First-principles data

CuInGaO4 in Imma; MACE-MPA-0 (machine-learned potential); lowest q = 0 optical phonon frequency ν_opt (minus sign if imaginary): 65.09 cm^-1
RuFe2Pd in P4/mmm, -1.5% biaxial strain in the (100) plane; MACE-MPA-0 (machine-learned potential) (remark: not the ground state); E(ε) − E(0): 0.330 meV atom⁻¹; average in-plane stress (σxx + σyy)/2 (tensile > 0): -0.045 GPa
B2 MgLa in Pm-3m; LDA (VWN); calculated band-gap energy: 0.00 eV; vs experiment: band gap 0 eV (a metal, no gap)
Sn₂Mn₅ScC₂ in I4/mmm, -1.5% isotropic strain within the (110) plane; DFT (PBE) (remark: doubtful); density of states N(E) averaged over approximately EF ± 0.2 eV: 0.758 states/eV per atom
K2LiFeH6 in P4/mmm; DFT (PBEsol) (remark: without LO-TO splitting); highest optical phonon frequency at Γ: 1639 cm^-1
lithium cobaltate (LiCoO₂) in P4/mmm; LDA+U (remark: doubtful); relative energy E_rel (reference: R3̄m structure): 278.7 meV atom⁻¹
orthorhombic zinc silicon nitride, +1% (001) biaxial strain, out-of-plane dimension fixed; PBE+D3(BJ)+U; mh* (harmonic average over directions): 1.192 m_0; E(ε) − E(0): 2.944 meV atom⁻¹; average in-plane stress (σxx + σyy)/2 (tensile > 0): 4.896 GPa
3C-SiC in F-43m; DFT (PBEsol); mean electronic dielectric constant ε∞: 7.108; long-wavelength index of refraction (isotropic average): 2.666; birefringence Δn (ne − no): 0.000; vs experiment: electronic permittivity 6.49 (3C (beta, cubic zinc blende), visible/NIR optical measurements), refractive index 2.64 (3C, at 620 nm, 293 K); SiC (phase not stated): size of the birefringence 0.043 (visible)
HfVTi2O8 in P2; MACE-MPA-0 (machine-learned potential) (remark: without LO-TO splitting); highest optical phonon frequency at Γ: 757 cm^-1
ordered Si₀.₅Ge₀.₅O₂ in Cmmm, -0.75% isotropic strain within the (001) plane; rigid-ion Morse (force field); E(ε) − E(0): 1.527 meV atom⁻¹; average in-plane stress (σxx + σyy)/2 (tensile > 0): -3.737 GPa
In₂NP in P3m1, uniaxial strain ∥ [11̄00]: -0.8%; PBE+D3; density of states N(E) averaged over approximately EF ± 0.2 eV: 0.126 states/eV per atom; E(ε) − E(0): 0.328 meV atom⁻¹; longitudinal stress in uniaxial tension (+) or compression (−): -0.644 GPa
ordered Sn₀.₅Ge₀.₅O in P4/nmm; rev-vdW-DF2; calculated band-gap energy: 0.49 eV
cubic aluminum monophosphide, uniaxial strain ∥ [001]: +1.5%, transverse dimensions constant; GW (G0W0 from PBE); calculated smallest valence-to-conduction band gap at the same k-point: 4.168 eV; vs experiment: unstrained AlP (F-43m): smallest direct gap 3.56 eV (300 K)
α-vanadia in Pmmn, 1 GPa; r2SCAN+D3(BJ)-ATM; calculated band-gap energy: 2.05 eV; vs experiment: V2O5 (Pmmn) at ambient pressure: band gap 2.06 eV (powder, diffuse reflectance)
TaTiO₄ in Pmn2₁, -1% isotropic strain within the (100) plane; DFT (PBE); V/N: 11.3 Å^3/atom
Ti4S3Se3Te2 in Pm; PBE+D3(BJ); average Ti-site bond length (6 nearest neighbors): 2.568 angstrom